Simulation summary

Formula & Symmetry & Case & lab value & Functional & Remark & Result \\
\hline
tetragonal BaPbTi$_2$O$_6$ & No. 99 & - & - & HSE03 & - & calculated smallest direct gap 3.458 eV \\
Ge4SSe2Te & Pm & - & - & GW (G₀W₀@PBE) & - & calculated smallest direct gap 1.114 eV \\
rhombohedral Ga$_5$Bi & No. 166 & - & - & PBEsol & - & density of states within about 0.2 eV of the Fermi level 0.419 states/eV per atom \\
tetragonal Li$_2$MnCoP$_2$ & No. 115 & - & - & PBEsol & - & formation energy -0.7 eV per atom \\
hexagonal Ti$_6$VSiC$_4$ & No. 187 & (10$\bar{1}$0) in-plane biaxial strain of +1% & - & SevenNet-l3i5 (machine-learned potential) & - & energy relative to the unstrained cell 2.354 meV/atom; mean in-plane stress, positive in tension 3.052 GPa \\
monoclinic ZnV$_2$O$_6$ (zinc metavanadate) & No. 5 & under uniaxial strain of +1% in the [001] direction & unstrained ZnV2O6 (C2): volume = 11.07 Å³/atom (diffraction) & PBEsol & - & volume 13 Å³ per atom \\
Ga4Sb3Bi & P-43m & +1.6% biaxial strain in the (001) plane & - & PET-OMAD-S (machine-learned potential) & - & volume 30 Å³ per atom \\
monoclinic Pb$_2$SnO$_3$ & No. 11 & - & - & LDA & doubtful: the gap is so narrow that the bands may be inverted & hole mass (harmonic mean over directions) 1.264 m_e \\
orthorhombic Ge$_3$SiO$_8$ & No. 65 & - & - & rigid-ion Morse (force field) & - & volume 9 Å³ per atom \\
CsCl-type silver monofluoride & - & (001) in-plane biaxial strain of -1% & - & PET-OMat-S (machine-learned potential) & - & energy relative to the unstrained cell 1.032 meV/atom; mean in-plane stress, positive in tension -1.146 GPa \\
Ni3AgAl4 & Cmmm & -0.75% biaxial strain in the (001) plane & - & PBE & - & density of states within about 0.2 eV of the Fermi level 0.329 states/eV per atom \\
trigonal Cd3SSeTe & P3m1, trigonal & - & - & PBEsol & doubtful & shear modulus (Hill average) 12.29 GPa; Young's modulus (Hill average) 34.06 GPa; elastic constant C11 68.35 GPa; elastic constant C12 44.26 GPa; elastic constant C13 35.68 GPa; elastic constant C33 80.19 GPa \\
zinc-blende GaP & F-43m & on the lattice of AlP & unstrained GaP (F-43m): smallest direct gap = 2.78 eV (298 K, at zone centre) & HSE06@PBE & - & calculated smallest direct gap 2.617 eV \\
RuCu2Al6 & I4/mmm & - & - & LDA & - & density of states within about 0.2 eV of the Fermi level 0.418 states/eV per atom \\
monoclinic Fe$_3$CoNi$_8$ & No. 10 & +2.25% strain along the [001] axis, no transverse cell relaxation & - & MACE-MPA-0 (machine-learned potential) & - & energy relative to the unstrained cell 5.559 meV/atom; uniaxial stress, positive in tension 6.840 GPa \\
monoclinic LaYNb$_2$O$_8$ & No. 3 & (100) in-plane biaxial strain of +1.5% & - & r2SCAN & - & hole mass (harmonic mean over directions) 2.007 m_e; energy relative to the unstrained cell 4.098 meV/atom; mean in-plane stress, positive in tension 3.563 GPa \\
hexagonal Co$_4$GeSi & No. 187 & - & - & PET-OMat-S (machine-learned potential) & - & formation energy -0.2 eV per atom \\
trigonal HfSi$_5$C$_6$ & No. 156 & - & - & PBEsol & - & mean electron effective mass 0.93 electron masses \\
trigonal Cu$_2$AlGaO$_4$ & No. 164 & - & - & MACE-MPA-0 (machine-learned potential) & without LO-TO splitting & highest zone-center phonon frequency 724 cm⁻¹ \\
rhombohedral Ga$_4$TeSe$_2$S & No. 160 & (0001) in-plane biaxial strain of +1.5% & - & PBE+D3(BJ) & - & volume 25 Å³ per atom \\
Co2NiCu & R3m & - & - & EAM (force field) & - & bulk modulus 159 GPa \\
rhombohedral Na$_3$Fe$_3$NiO$_8$ & No. 166 & (0001) in-plane biaxial strain of +0.8% & - & PBEsol & doubtful & volume 10 Å³ per atom \\
monoclinic MnMoSi$_2$ & No. 4 & - & - & PBE & - & mean distance from the Si site to its 13 nearest neighbours 2.724 Å \\
Al3P2As & I-4m2 & - & - & PBEsol & - & volume 21 Å³ per atom \\
tetragonal LaAlSc$_2$O$_6$ & No. 123 & - & - & r2SCAN & - & calculated band gap 0.0 eV \\
tetragonal ScAg$_2$ & No. 139 & lattice parameters set to ScCu$_2$ values & - & PBEsol+SOC & - & density of states within about 0.2 eV of the Fermi level 0.330 states/eV per atom; mean Fermi velocity 5.593 10⁵ m/s \\
W2AlN3 & Immm & at 8 GPa & - & PBE & - & density of states within about 0.2 eV of the Fermi level 0.252 states/eV per atom \\
In3ScN4 & Pc & - & - & PET-OMat-S (machine-learned potential) & - & volume 16 Å³ per atom \\
PtSb2 & Pa-3 & on the lattice of AuSb2 & unstrained PtSb2 (Pa-3): band gap = 0.11 eV (single crystal, thermal gap, resistivity) & WC & - & calculated band gap 0.0 eV \\
Cu2InAlO4 & C2/m & -0.5% biaxial strain in the (001) plane & - & SevenNet-0 (machine-learned potential) & - & lowest optical phonon at the zone centre (negative if imaginary) 98.86 cm⁻¹ \\
orthorhombic W$_2$PtNi & No. 47 & (001) in-plane biaxial strain of +1% & - & PBE & - & lowest optical phonon at the zone centre (negative if imaginary) 75.17 cm⁻¹ \\
monoclinic Sn$_4$S$_5$Se$_3$ & No. 8 & - & - & PBEsol & - & formation energy -0.4 eV per atom \\